Computed values

1. tetragonal CaTiO3 (P4/mbm, no. 127): r²SCAN volume 11.2 Å³ per atom [measured: CaTiO3 (Pnma): volume = 11.17 Å³/atom (diffraction)]
2. monoclinic K2Zr3O7 (P21/m, no. 11): r2SCAN+rVV10 volume 15.8 Å³ per atom
3. tetragonal ZrI (P4/nmm, no. 129): rev-vdW-DF2 ρ 6.65 g/cm3, energy above the convex hull of competing phases 354 meV per atom, D(EF) 1.15 per eV per atom
4. cubic Na3AuO (Pm-3m, no. 221): r²SCAN volume 18.7 Å³ per atom
5. hexagonal ThS (P63/mmc, no. 194): r²SCAN ρel-ph (T = 300 K, lowest-resistivity direction) 14.70 μΩ-cm, maximum-to-minimum directional resistivity ratio 2.83, ρph(77 K) from Ziman's formula with r2SCAN 4.85 μΩ-cm, r2SCAN phonon-limited TCR at room temperature 0.356 % per K, electron transport lifetime τtr at room temperature (Drude model, r2SCAN) 13.9 fs, Drude plasma frequency calculated with r2SCAN 3.70 eV
6. orthorhombic NaIn2 (Cmcm, no. 63): PBEsol ρel-ph (T = 300 K, lowest-resistivity direction) 17.59 μΩ-cm, maximum-to-minimum directional resistivity ratio 4.71, resistivity due to phonon scattering at 77 K, calculated with Ziman's formula 7.35 μΩ-cm, phonon-limited temperature coefficient of resistivity α (300 K) 0.338 % per K, Drude scattering time τ at room temperature 7.6 fs, Drude plasma frequency ωp from PBEsol 4.52 eV
7. ZnBr3Cl (C2/c): r2SCAN+rVV10 static dielectric constant 8.3
8. hexagonal LiZnP (P63mc, no. 186): r2SCAN+rVV10 ρ 3.86 g/cm3, energy above the convex hull of competing phases 37 meV per atom, atomization energy per atom 2.89 eV/atom
9. tetragonal CsKCl2F2 (P4/mmm, no. 123): DD-r2SCANH with spin-orbit coupling Eg^dir − Eg (DD-r2SCANH) 0.03 eV
10. cubic TbH3 (Fm-3m, no. 225): a constant relaxation time in r2SCAN with spin-orbit coupling thermopower of the undoped material at room temperature -9 μV/K, constant-relaxation-time thermoelectric power for 10²⁰ electrons/cm³ at room temperature -13 μV/K, constant-relaxation-time thermoelectric power for 10²⁰ holes/cm³ at room temperature -6 μV/K
11. rhombohedral NaLiTeO3 (R3, no. 146): r2SCAN+rVV10 ρ 3.14 g/cm3, atomization energy per atom 3.89 eV/atom
12. Cd3CrSe4 (P-42m): r²SCAN volume 27.6 Å³ per atom
13. tetragonal PdAu2O4 (P4/m, no. 83): r²SCAN volume 15.6 Å³ per atom
14. orthorhombic CaPtSn (Pnma, no. 62): r2SCAN+rVV10 α_sol (flat surface) 43 %, principal plasma energy ratio ħω_p,mid/ħω_p,max 0.96
15. orthorhombic Te2SO7 (Pmn21, no. 31): r2SCAN, of the electrons alone, at long wavelengths optical anisotropy Δn 0.028, refractive index 1.950
16. CsAu (Pm-3m): evGW0 calculated electronic band gap 2.34 eV [measured: optical gap = 2.6 eV (CsCl type, 298 K)]
17. tetragonal MgGa2P4 (I-42m, no. 121): r2SCAN+rVV10 magnetic moment 0.00 Bohr magnetons per atom
18. rhombohedral Ta2TeSe (R3m, no. 160): optB86b-vdW volume 22.6 Å³ per atom
19. orthorhombic Lu2HfSe4 (Cmmm, no. 65): r2SCAN+rVV10 α_sol (flat surface) 60 %, plasmonic figure of merit −ε′/ε″ at 633 nm 0.00, 633 nm reflectivity 18 %, visible light transmittance of a film 200 nm thick 4 %, 633 nm reflectivity contrast between light polarizations 17 points
20. tetragonal Pd4S (P-421c, no. 114): r2SCAN+rVV10 calculated electronic band gap 0.00 eV
21. monoclinic Sc4N2S3 (C2/m, no. 12): r2SCAN+rVV10 effective mass of electrons 1.17 m0
22. Li2NbS3 (P-1): r²SCAN effective hole mass mh* along the direction of largest mass 7.12 m0, VB1–VB2 splitting at the VBM 0.96 eV, minimum CB to CB+1 separation ΔE_min around the CBM 0.31 eV, minimum VB1–VB2 splitting over states near the VBM 0.74 eV, absolute CBM offset between spin channels 0.00 eV, energy separation between the VBM and the opposite-spin valence band edge 0.00 eV
23. orthorhombic Re3BeAlSi4 (Imm2, no. 44): r²SCAN calculated minimum direct band gap 0.37 eV
24. rhombohedral LiHF2 (R-3m, no. 166): vdW-DF-cx magnetic moment 0.00 Bohr magnetons per atom